Simulation summary

* N3Sc2Y [P-3m1, trigonal]: MACE-MPA-0 (machine-learned potential) cell volume per atom 12.6 A^3/atom
* YMg2 [Fd-3m]: MACE-MPA-0 (machine-learned potential) cell volume per atom 26.3 A^3/atom [expt.: YMg2 (P63/mmc): volume 25.47 Å³/atom (diffraction)]